{"formula": "monoclinic Rb2Ag2HfTe4", "sg": "C2/m", "case": "biaxial ε∥ = +2%, (001) plane", "xc": "ωB97X", "computed band gap [eV]": 5.0}
{"formula": "trigonal SrTlO6Br", "sg": "P312", "xc": "optB88-vdW", "E_form [eV/atom]": -0.8}
{"formula": "tetragonal Sr2InBi5", "sg": "I4/mmm", "case": "initial symmetry I4/mmm", "xc": "HSE03", "computed band gap [eV]": 0.0}
{"formula": "orthorhombic PdAgCuO4", "sg": "Imma", "xc": "WC", "remark": "doubtful: it includes the strain energy of another functional's geometry", "E_form [eV/atom]": -0.4}
{"formula": "trigonal Ga2AlN2P", "sg": "P3m1", "xc": "PET-OMat-S (machine-learned potential)", "E_form [eV/atom]": -0.5}
{"formula": "tetragonal LaIrPtSi2", "sg": "P4/nmm", "xc": "r²SCAN", "density of electronic states g(E) within roughly 0.2 eV on either side of the Fermi level [states/eV per atom]": 0.306, "shear modulus (VRH average) [GPa]": 87.43, "Young's modulus E in the Hill approximation [GPa]": 223.1, "c11 [GPa]": 288.5, "c12 [GPa]": 107.1, "c13 [GPa]": 115.4}
{"formula": "rhombohedral Sn2InN", "sg": "R3m", "xc": "r²SCAN", "density of electronic states g(E) within roughly 0.2 eV on either side of the Fermi level [states/eV per atom]": 0.339, "average Fermi velocity [10⁵ m/s]": 8.746}
{"formula": "CuCN", "sg": "P6mm", "xc": "SCAN+rVV10", "electron effective mass [m0]": 0.30}
{"formula": "orthorhombic C4H4I2ZnN2", "sg": "Imma", "xc": "HSE06+D3(BJ)", "computed band gap [eV]": 2.6}
{"formula": "tetragonal Cs2HI", "sg": "P4/mbm", "case": "+1% biaxial strain parallel to (001), zero out-of-plane strain", "xc": "GGA-PBEsol", "electron effective mass [m0]": 0.60}
{"formula": "Fe4Zr5Si3", "sg": "C2", "xc": "MACE-MPA-0 (machine-learned potential)", "lowest Γ-point phonon frequency excluding acoustic modes (imaginary reported as negative) [cm⁻¹]": -85.19}
{"formula": "tetragonal SnGe7C2", "sg": "I-4m2", "case": "+1.5% [100] uniaxial strain", "xc": "r²SCAN", "volume [Å³/atom]": 19}
{"formula": "hexagonal Ni2SnSb", "sg": "P-6m2", "xc": "PET-OMat-S (machine-learned potential)", "incompressibility [GPa]": 113}
{"formula": "orthorhombic CoPtNi4Si6", "sg": "Pmm2", "xc": "optB86b-vdW", "density of electronic states g(E) within roughly 0.4 eV on either side of the Fermi level [states/eV per atom]": 0.252}
{"formula": "monoclinic Cu4In3Bi", "sg": "C2/c", "xc": "HSE12", "remark": "doubtful: it includes the strain energy of another functional's geometry", "E − E(Pmm2 ordering) [meV per atom]": -4.026}
{"formula": "cubic WGa12", "sg": "Im-3", "xc": "PET-OMat-S (machine-learned potential)", "volume [Å³/atom]": 18}
{"formula": "MgPd4Pt4", "sg": "I4/mmm", "xc": "SCAN", "density of electronic states g(E) within roughly 0.2 eV on either side of the Fermi level [states/eV per atom]": 1.074}
{"formula": "MnFeCo4Ga2", "sg": "P4/mmm", "xc": "MACE-MPA-0 (machine-learned potential)", "incompressibility [GPa]": 192}
{"formula": "orthorhombic CaSnBi2O8", "sg": "Immm", "xc": "GGA-PBEsol", "E − E(Cmmm ordering) [meV per atom]": 44.63}
{"formula": "cubic MnCo2Ge", "sg": "Fm-3m", "case": "biaxial ε∥ = +1%, (111) plane", "measured": "unstrained MnCo2Ge (Fm-3m): saturation moment per atom = 1.27 μB (low temperature compared to Tc, SQUID magnetometry)", "xc": "GGA-PBEsol", "net magnetic moment μ [Bohr magnetons per atom]": 1.3}
{"formula": "YV2Ru3", "sg": "P4/mmm", "case": "at 12 GPa", "xc": "r²SCAN", "cell length a [Å]": 2.966, "lattice constant c [Å]": 9.983, "volumetric mass density [g/cm^3]": 9.338, "average nearest-neighbour interatomic distance [Å]": 2.579, "d_min(Ru–first shell) [Å]": 2.477, "longest Ru–neighbour distance in the first coordination sphere [Å]": 2.966}
{"formula": "Magnéli phase V9O17", "case": "biaxial ε∥ = +1.5%, (001) plane", "xc": "r²SCAN-L", "near-EF spin polarization [%]": 98.24}
{"formula": "LaAu2Zn2", "sg": "I4/mmm", "xc": "MS2", "E_form [eV/atom]": -0.6}
{"formula": "orthorhombic tin(II) selenide", "sg": "Pnma", "case": "+1.5% [001] uniaxial strain", "measured": "SnSe (Pnma): a = 11.515, b = 4.159, c = 4.451 Å (on the paper's own axes); unstrained SnSe (Pnma): density = 6.179 g/cm³", "xc": "r²SCAN+rVV10", "cell length a [Å]": 11.55, "lattice constant b [Å]": 4.107, "lattice constant c [Å]": 4.641, "volumetric mass density [g/cm^3]": 5.962, "average nearest-neighbour interatomic distance [Å]": 2.760, "d_min(Se–first shell) [Å]": 2.760}